Simulation summary

Formula & Symmetry & Method & Volume [Å³/atom] & experiment \\
\hline
Hf5Ge2B8 & P-6m2 & PBEsol & 11.6 & - \\
ScCo2Al & Fm-3m & r2SCAN & 13.2 & - \\
Sb$_{2}$Ti & Pnma & r2SCAN+rVV10 & 21.7 & Sb2Ti (I4/mcm): volume 21.42 Å³/atom (293 K, diffraction) \\
NaSc2Ti6Mo2N11 & R-3m, no. 166 & r2SCAN & 10.2 & - \\